Calculated properties

When Tl3AgMn2Br9 (P-3m1) is calculated with r2SCAN+U+rVV10, the volume is 29.3 Å³/atom.
When monoclinic ordered Cs₃AuBr₁.₅Cl₀.₅ (C2/m, no. 12) is calculated with r2SCAN+rVV10, the volume is 45.6 Å³/atom.
We ran r2SCAN on cubic YPdZn₄ (F4̄3m, no. 216) and found that its volume is 16.1 Å³/atom.
When hexagonal SrRh₆GeAs₃ (P6̄m2, no. 187) is calculated with r2SCAN, the volume is 15.8 Å³/atom.
We ran r2SCAN on tetragonal YAuZnGa₂ (I4̄m2, no. 119) and found that its volume is 18.7 Å³/atom.
When monoclinic CaNi₂O₄ (P2/c, no. 13) is calculated with r2SCAN+U, the volume is 11.2 Å³/atom.
When tetragonal SrLa₂Au₂ (P4/mbm, no. 127) is calculated with r2SCAN, the volume is 30.1 Å³/atom.
When tetragonal Y₄CoCu₃ (P4/mmm, no. 123) is calculated with r2SCAN, the volume is 20.5 Å³/atom.
In the lab, AgCNO (R-3) shows a volume of 16.27 Å³/atom (diffraction). When rhombohedral silver fulminate (AgCNO) is calculated with r2SCAN, the volume is 16.6 Å³/atom.
We ran r2SCAN on monoclinic Mg₁₂In₅Ga₂ (C2/m, no. 12) and found that its volume is 22.4 Å³/atom.
When orthorhombic ScMg₂Ag (Cmcm, no. 63) is calculated with r2SCAN, the volume is 21.2 Å³/atom.
We ran r2SCAN on ScAgZnIn (F-43m) and found that its volume is 18.5 Å³/atom.
Measurements on AgBiSe2 (R-3m) find a volume of 24.77 Å³/atom (diffraction). When trigonal AgBiSe₂ (P3̄m1, no. 164) is calculated with r2SCAN+rVV10, the volume is 24.8 Å³/atom.
When rhombohedral RbBe₂CrF₈ (R3̄, no. 148) is calculated with r2SCAN+U, the volume is 13.4 Å³/atom.
We ran r2SCAN on tetragonal Sr₄Ti₃IrO₁₂ (P4/m, no. 83) and found that its volume is 12.0 Å³/atom.
We ran r2SCAN+rVV10 on tetragonal Tl₂TcBr₂Cl₄ (I4/mmm, no. 139) and found that its volume is 27.0 Å³/atom.
We ran r2SCAN on tetragonal Ni₄TiS₄ (I4̄2m, no. 121) and found that its volume is 15.5 Å³/atom.
We ran r2SCAN on tetragonal Fe₄RuRh₁₅ (P4/mmm, no. 123) and found that its volume is 13.5 Å³/atom.
We ran r2SCAN on Ta4VW3 (Pmmm) and found that its volume is 16.7 Å³/atom.
When monoclinic Li₃NdHo₂Se₆ (C2/m, no. 12) is calculated with r2SCAN, the volume is 23.6 Å³/atom.
In the lab, Nb5Ga4 (P63/mcm) shows a volume of 16.60 Å³/atom (diffraction). When hexagonal Nb₅Ga₄ (P6₃/mcm, no. 193) is calculated with r2SCAN, the volume is 16.6 Å³/atom.
We ran r2SCAN+rVV10 on monoclinic TiTeSe₄ (C2/m, no. 12) and found that its volume is 25.2 Å³/atom.
We ran r2SCAN+rVV10 on C12H14N2O2 (P-1) and found that its volume is 8.4 Å³/atom.
We ran r2SCAN+U on BaSrCeCrO6 (P1) and found that its volume is 14.0 Å³/atom.